Simulation summary

According to GGA-PBEsol, orthorhombic LiGaSe₂ [Ima2, No. 46] has a volume of 23.0 Å³/atom. In the lab, LiGaSe2 (Pna21) shows a volume of 22.98 Å³/atom (diffraction).
According to GGA-PBEsol, Al2PAs [R3m] (-2.4% biaxial strain in the (0001) plane) has a volume of 20.9 Å³/atom.
According to GGA-PBEsol, a two-dimensional structure of SnS₂ (+4.5% equibiaxial in-plane strain) has an electron affinity of 5.44 eV.
According to GGA-PBEsol, monoclinic ScIn₃N₄ [Cm, No. 8] (under biaxial strain of +0.8% in the (001) plane) has a mean electron effective mass of 0.11 m_e.
At the r²SCAN level, tetragonal ZrO₂ [P4₂/nmc, No. 137] (under uniaxial strain of +1.2% in the [110] direction) shows a mean electron effective mass of 0.82 m_e.
According to WC, a two-dimensional structure of MoReS₄ (uniaxial strain εyy = +1%, y in-plane and ⊥ shortest lattice vector) has a theoretical band gap of 0.00 eV.
At the GGA-PBE level, monoclinic GeSi₃ [P2/m, No. 10] (under uniaxial strain of +1% in the [100] direction) shows a volume of 21.4 Å³/atom.
At the GGA-PBEsol level, tetragonal PbSn₄Se₅ [I4/mmm, No. 139] (+1.6% biaxial (001) strain at constant perpendicular cell length) shows a mean distance to the nearest neighbour of 2.970 Å, a shortest distance from Sn to its first shell of neighbours of 2.949 Å and a longest distance from Sn to its first shell of neighbours of 3.036 Å.
According to PBE+U, GdHfF7 [P21] has a formation energy of -4.31 eV/atom.
According to WC, trigonal Ba₃NiTa₂O₉ [P3̄m1, No. 164] has a net magnetic moment of 0.13 μB/atom.
At the PBE+D3(BJ) level, NiSbTe4 [P2/m] (+1.6% uniaxial strain along [100]) shows a theoretical band gap of 0.00 eV.
At the GGA-PBE level, hexagonal LaFe₉P₅ [P6₃/mmc, No. 194] shows a net magnetic moment of 0.00 μB/atom.
At the GGA-PBE level, monoclinic CsFeTe₂ [C2/c, No. 15] shows a largest spin moment on one atom of 2.958 μB and a hole mass (harmonic mean over directions) of 0.907 m_e.
At the MACE-MPA-0 (machine-learned potential) level, VO [I4/mmm] (+5.4% shear strain between [110] and [001]) shows an energy relative to the unstrained cell of 5.543 meV/atom and a shear stress of 3.184 GPa.
At the GGA-PBE level, monoclinic Hf₂Ni₂GeSi₃ [Pm, No. 6] shows a shortest distance from Si to its first shell of neighbours of 2.305 Å and a longest distance from Si to its first shell of neighbours of 2.367 Å.
According to GGA-PBE, PbZnSSe [R3m] (remark: doubtful: the cell is unstable against strain in DFT) has an elastic constant C11 of 52.06 GPa, an elastic constant C12 of 30.05 GPa, an elastic constant C13 of 26.08 GPa, an elastic constant C33 of 53.43 GPa and an elastic constant C44 of -16.68 GPa.
At the r²SCAN level, hexagonal WMoSe₄ [P6̄m2, No. 187] (+1.5% biaxial (0001) strain at constant perpendicular cell length) shows a hole mass (harmonic mean over directions) of 0.775 m_e.
At the GGA-PBEsol level, tetragonal SrHfO₃ [P4mm, No. 99] (remark: without LO-TO splitting) shows a highest zone-center phonon frequency of 596 cm-1.
According to DFT-LDA, orthorhombic Na₉Ga₄ [Cmcm, No. 63] (keeping the Na₉Sn₄ lattice) has a density of states within about 0.4 eV of the Fermi level of 0.459 states/eV per atom.
According to GGA-PBE, rhombohedral NiAl₃ [R3̄m, No. 166] has a density of states within about 0.2 eV of the Fermi level of 0.312 states/eV per atom and a mean Fermi velocity of 6.858 10⁵ m/s.
At the SevenNet-0 (machine-learned potential) level, Bi3ScO6 [P3m1] shows a lowest optical phonon at the zone centre (negative if imaginary) of -71.78 cm⁻¹.
At the rev-vdW-DF2 level, trigonal HfSnSe₄ [P3̄m1, No. 164] shows a volume of 26.3 Å³/atom.
At the GGA-PBEsol level, monoclinic CdZnNb₂S₇ [C2, No. 5] (under biaxial strain of +0.75% in the (001) plane) shows a longest distance from S to its first shell of neighbours of 2.600 Å and a strain normal to the (001) plane of -0.770 %.
At the PET-OMat-S (machine-learned potential) level, tetragonal MnFeCoNi [P4mm, No. 99] shows a volume of 10.8 Å³/atom.